Au1 Ir2 La2 (space group P2/m) / HSE06 / cell volume per atom: 23.6 Å³ per atom
Al5 Ba1 Pd2 (space group Immm) / PBEsol / cell volume per atom: 19.4 Å³ per atom
S5 Sc6 (space group C2/m) / HSEsol+SOC / cell volume per atom: 18.0 Å³ per atom
Cu2 Ir4 Rh1 (space group Immm) / PET-OMAD-S (machine-learned potential) / cell volume per atom: 13.3 Å³ per atom
La2PdSn4 (space group Pm) / PBEsol / cell volume per atom: 26.3 Å³ per atom
Ag3Sn (space group I4/mmm) / PBEsol / cell volume per atom: 18.2 Å³ per atom [experimental value: Ag3Sn (Pmmn): volume = 18.49 Å³/atom (diffraction)]
As4 Te3 (space group C2/m) / PET-OMat-S+D3(BJ) (machine-learned potential) / cell volume per atom: 25.0 Å³ per atom
LaAu3Al3 (space group Pmmn) / PET-OMat-S (machine-learned potential) / cell volume per atom: 19.8 Å³ per atom
scheelite-type zirconium silicate / MACE-MPA-0 (machine-learned potential) / cell volume per atom: 10.3 Å³ per atom [experimental value: volume = 9.81 Å³/atom (diffraction)]
Al1 Y2 (space group Pnma) / r²SCAN / cell volume per atom: 26.7 Å³ per atom
Cd2 Hg2 S3 Se3 Zn2 (space group Cm) / AM05 / cell volume per atom: 25.2 Å³ per atom
epsilon-dititanium nitride (space group P42/mnm) / SevenNet-l3i5 (machine-learned potential) / cell volume per atom: 12.4 Å³ per atom [experimental value: volume = 12.37 Å³/atom (diffraction)]
Ni2 Sn1 Y2 (space group P2/m) / PET-OMat-S (machine-learned potential) (remark: doubtful: it relaxed to a cell whose proportions differ from the given one's by over 8%) / cell volume per atom: 20.3 Å³ per atom
C2 N3 Sc8 (space group C2/m) / r²SCAN / cell volume per atom: 15.1 Å³ per atom
Al1 In4 P2 Sb3 (space group C2) / PET-MAD-S 1.6 (machine-learned potential) / cell volume per atom: 29.6 Å³ per atom
Ru1 Zr1 (space group Cmcm) / PBEsol / cell volume per atom: 17.2 Å³ per atom [experimental value: Ru1 Zr1 (Pm-3m): volume = 17.21 Å³/atom (diffraction)]
F4 O1 V2 (space group C2/c) / r²SCAN / cell volume per atom: 11.6 Å³ per atom
Au1 In1 Pd5 Sb1 (space group Amm2) / MACE-MPA-0 (machine-learned potential) / cell volume per atom: 17.0 Å³ per atom
Cu4 Ge2 S4 Se1 Te3 Zn2 (space group P1) / PBEsol / cell volume per atom: 21.4 Å³ per atom
Zr3Ni4Si4 (space group Immm) / MACE-MPA-0 (machine-learned potential) / cell volume per atom: 14.4 Å³ per atom
C1 N3 Nb2 Zr2 (space group R3m) / SevenNet-0 (machine-learned potential) / cell volume per atom: 11.8 Å³ per atom
C1 Co1 Pd1 Y2 (space group C2/m) / PET-OMat-S (machine-learned potential) / cell volume per atom: 17.8 Å³ per atom
Bi1 Hf1 Pd1 (space group P-62m) / PBEsol / cell volume per atom: 20.4 Å³ per atom
SrMgPd2Ga (space group I-4m2) / r2SCAN+SOC / cell volume per atom: 20.9 Å³ per atom
SnO2 (space group P42/nmc) / HSE06 / cell volume per atom: 11.4 Å³ per atom [experimental value: SnO2 (P42/mnm): volume = 11.92 Å³/atom (diffraction)]
Al3 Co2 Pt1 (space group P2/m) / r²SCAN / cell volume per atom: 12.4 Å³ per atom
neptunium dioxide (space group Fm-3m) / PBEsol / cell volume per atom: 12.6 Å³ per atom [experimental value: volume = 13.37 Å³/atom (diffraction)]
As3 Cr1 Mo1 P1 (space group Cm) / HSE06 / cell volume per atom: 15.0 Å³ per atom
Cd2 Mg1 S3 (space group Cc) / PBEsol / cell volume per atom: 24.0 Å³ per atom
Al5 Ni1 Sc3 (space group P-62m) / PBEsol / cell volume per atom: 17.3 Å³ per atom
Ba1 O3 Sn2 (space group Imma) / SevenNet-0+D3(BJ) (machine-learned potential) (remark: doubtful: it relaxed to a cell whose proportions differ from the given one's by over 8%) / cell volume per atom: 22.7 Å³ per atom
Nb2 Ru3 Ti1 (space group P-3m1) / PET-OMAD-S (machine-learned potential) / cell volume per atom: 15.0 Å³ per atom